Benchmark for CI4 (I-42m)

Lattice constant c. Calculations give 9.645 Å with r2SCAN+D3(BJ) and 9.772 Å with HSE06+D3. Experiment gives 9.558 Å and 9.576 Å (298 K, neutron powder diffraction).

Lattice constant a. Calculations give 6.222 Å with r2SCAN+D3(BJ) and 6.452 Å with HSE06+D3. In the lab it is 6.409 Å and 6.42 Å (298 K, neutron powder diffraction).